Computed values

NaNCO (R3m); WC; volume: 14.4 Å^3/atom; vs expt.: volume = 13.93 Å³/atom (diffraction)
calcium palladium phosphide (CaPd2P2) (I4/mmm, tetragonal); DFT-LDA; volume: 15.9 Å^3/atom
V (Im-3m), +1.5% biaxial strain in the (110) plane; MACE-MPA-0 (machine-learned potential); volume: 13.3 Å^3/atom; vs expt.: unstrained V (Im-3m): volume = 13.73 Å³/atom (diffraction)
antifluorite disodium telluride, ε_[001] = -3%, uniaxial; PET-OMat-S (machine-learned potential); volume: 32.4 Å^3/atom; vs expt.: unstrained Na2Te (Fm-3m): volume = 32.60 Å³/atom (diffraction)
3C-carborundum, ε_[110] = -1.6%, uniaxial; PBE+D3(BJ); volume: 10.2 Å^3/atom; vs expt.: unstrained SiC (F-43m): volume = 10.35 Å³/atom (diffraction)
rock-salt YS (Fm-3m), at 0.5 GPa; DFT (PBEsol); volume: 20.2 Å^3/atom; vs expt.: YS (Fm-3m) at ambient pressure: volume = 20.65 Å³/atom (diffraction)
fluorite-type lutetium dihydride (Fm-3m, cubic); PBE+D3(BJ); volume: 10.2 Å^3/atom; vs expt.: volume = 10.62 Å³/atom (diffraction)
ordered Mg0.5Zn0.5O (P4/mmm, tetragonal); DFT (PBE); volume: 9.9 Å^3/atom
rock-salt AgBr (Fm-3m); GFN1-xTB (tight binding); volume: 25.1 Å^3/atom; vs expt.: volume = 24.07 Å³/atom (diffraction)
Cd2ZnSeTe2 (I-4m2, tetragonal); PET-OMat-S (machine-learned potential); volume: 31.9 Å^3/atom
ordered Hf0.75Ti0.25N (P-6m2, hexagonal); r2SCAN meta-GGA; volume: 11.1 Å^3/atom
aluminium (Fmmm, orthorhombic); DFT (PBE); volume: 18.6 Å^3/atom; vs expt.: Al (Fm-3m): volume = 16.60 Å³/atom (diffraction)
AlTi (P63/mmc); DFT (PBE); volume: 16.8 Å^3/atom
B20 PtAl (P213, cubic), pressurized to 6 GPa; EAM (force field); volume: 14.8 Å^3/atom
rock-salt silver(I) chloride (Fm-3m, cubic); optB88-vdW; volume: 21.7 Å^3/atom; vs expt.: volume = 21.33 Å³/atom (diffraction)
calcium copper sulfide (CaCuS2) (P4/mmm, tetragonal); revPBE; volume: 20.7 Å^3/atom
fluorite-type platinum dialuminide (Fm-3m, cubic), pressurized to 4.5 GPa; AM05; volume: 16.7 Å^3/atom; vs expt.: PtAl2 (Fm-3m) at ambient pressure: volume = 17.20 Å³/atom (diffraction)
TaW2 intermetallic (I4/mmm, tetragonal); rev-vdW-DF2; volume: 16.5 Å^3/atom
B3N2As (I-4m2, tetragonal), ε_[100] = -2%, uniaxial; DFT (PBEsol); volume: 8.0 Å^3/atom
TiAgGa2 intermetallic (P4/mmm, tetragonal); DFT (PBE); volume: 16.4 Å^3/atom
rock-salt calcium monotelluride; r2SCAN meta-GGA; volume: 32.6 Å^3/atom; vs expt.: volume = 31.93 Å³/atom (diffraction)
Ti2Ag (I4/mmm), +3% biaxial strain in the (001) plane; DFT (PBE); volume: 17.6 Å^3/atom
B2 ScMg; DFT-LDA; volume: 21.7 Å^3/atom
sodium iron arsenide (P4/nmm, tetragonal); PET-OMAD-S (machine-learned potential); volume: 17.2 Å^3/atom